DFT results

Within r2SCAN with spin-orbit coupling, monoclinic Mg2CdSe3 (No. 9) is found to have a ΔSO (r2SCAN+SOC) of 0.365 eV, a r2SCAN spin splitting at the valence band maximum of 0.000 meV, a r2SCAN k-linear spin-splitting coefficient at the VBM of 0.04 eV Å, a Rashba character of the spin texture around the valence band maximum in r²SCAN of 0.00 % and a CBM spin splitting (r2SCAN) of 0.000 meV.
Within r2SCAN+rVV10, the (010) surface of CsTbCdTe3 (Cmcm) (remark: 4f levels left out) is found to have a depth of the conduction band minimum below the vacuum level in semilocal DFT of 1.18 eV and an ionisation energy I at the semilocal level of 2.85 eV.
Within r2SCAN (on a learned potential's structures, which DFT didn't relax again where its forces were small, with any size correction from that potential's own relaxations), rhombohedral ZnIn2SnO6 (No. 146) is found to have a 3D percolation barrier for vacancy-mediated O migration of 1.12 eV.
tetragonal NaPd2H2 (No. 139) was studied in r2SCAN meta-GGA, where its computed band-gap energy equals 0.0 eV.
ZrTe4 (P4/mcc) was studied in r2SCAN meta-GGA, where its enthalpy of formation equals -0.7 eV atom⁻¹.
a (31-1)-oriented monoclinic AgMg2InSe4 surface (No. 8) was studied in r2SCAN meta-GGA, where its specific surface energy equals 0.5 J/m^2.
Within BEEF-vdW, on RPBE's structures, a (211)-oriented tetragonal diiron boride surface (No. 140) is found to have an adsorption energy ΔE_O calculated with the BEEF-vdW functional of -0.87 eV.
Within HSE06 hybrid DFT, La3SbO7 (Cmcm) is found to have an average volume per atom of 15 Å^3/atom.
Within r2SCAN meta-GGA, interstitial cadmium in rhombohedral ScWN3 (No. 161) is found to have a change in the cell's net magnetic moment due to a single cadmium interstitial of 0.00 Bohr magnetons.
hexagonal InNbS2 (No. 187) was studied in r2SCAN+rVV10, where its B0 equals 62 GPa.
In the lab, ZnTe (P63mc) shows a volume of 27.59 Å³/atom (diffraction). Within r2SCAN meta-GGA, wurtzite ZnTe (P63mc) is found to have an average volume per atom of 29 Å^3/atom.
An antimony substitutional on arsenic in rhombohedral ZnInAsSe (No. 160) was studied in the study of a defect (r2SCAN+rVV10, against HSE06's band edges), where its formation energy of the defect with the Fermi level at mid-gap, under growth conditions that favour it equals 0.46 eV.
monoclinic Mg2Zr (No. 12) was studied in r2SCAN meta-GGA, where its B0 equals 56 GPa.
Within r2SCAN+rVV10, orthorhombic Mn2CoB2 (No. 65) is found to have a density of 6.94 g/cc, a signed distance to the hull of all other phases (positive above) of 44 meV atom⁻¹, an E_coh per atom of 5.29 eV atom⁻¹ and a density of states at the Fermi energy of 0.34 per eV per atom.
orthorhombic Ti4Zn3Ga (No. 47) was studied in r2SCAN meta-GGA, where its density equals 6.15 g/cc, its signed distance to the hull of all other phases (positive above) equals 8 meV atom⁻¹, its E_coh per atom equals 3.59 eV atom⁻¹ and its density of states at the Fermi energy equals 0.45 per eV per atom.
Experiment gives YSb (Fm-3m) a density of 5.97 g/cm³ (cubic) and a cohesive energy of 911 kJ/mol (heats of formation). rock-salt yttrium antimonide (No. 225) was studied in r2SCAN meta-GGA, where its density equals 5.84 g/cc, its signed distance to the hull of all other phases (positive above) equals -310 meV atom⁻¹, its E_coh per atom equals 4.73 eV atom⁻¹ and its density of states at the Fermi energy equals 0.11 per eV per atom.